First-principles data

[r2SCAN+rVV10] Ag9Te4 (I4_122): ΔH_f = 0.0 eV atom⁻¹
[r2SCAN+rVV10] Hf5Pt2Cu3In3Sn2 (Cm): ΔH_f = -0.6 eV atom⁻¹
[DFT-r2SCAN] LS2 (Pbcm): shear modulus μ = 42 GPa, Young's modulus E = 106 GPa [experiment: Li2Si2O5 (Ccc2): Young's modulus 122 GPa (polycrystal, 295 K, ultrasonic resonance); Li2Si2O5 (amorphous): shear modulus 30 GPa]
[DFT-PBEsol] Ni2Sn (11-24) (P6_3/mmc), nonmagnetic calculation: work function = 4.5 eV
[G0W0@r2SCAN (with r2SCAN's spin-orbit coupling added)] KIn3Cl4 (R3m): calculated minimum direct band gap (G0W0+SOC) = 2.85 eV, calculated direct QP gap minus fundamental QP gap (G_0W_0, SOC included) = 0.00 eV
[DFT-r2SCAN] Li2GaRhTi2O8 (P4_32_12): calculated E_gap = 2.3 eV
[DFT-r2SCAN] BaSc2Te4 (Pnma): ΔH_f = -1.7 eV atom⁻¹
[G0W0 with spin-orbit coupling] HfZr3Sn4O12 (P1): calculated E_gap = 3.3 eV
[DFT (LDA)] Th2Si3S (Cmcm): magnetic moment per atom = 0.0 Bohr magnetons per atom
[DFT-HSE06] WBSe3 (R3m): calculated min. direct gap = 2.13 eV, calculated band gap with SOC = 1.56 eV
[r2SCAN+rVV10] BaHf2SnS6 (P2_1/m): calculated E_gap = 1.0 eV
[optB86b-vdW] Bi3O4(NO3)2 (P2): ΔH_f = -0.9 eV atom⁻¹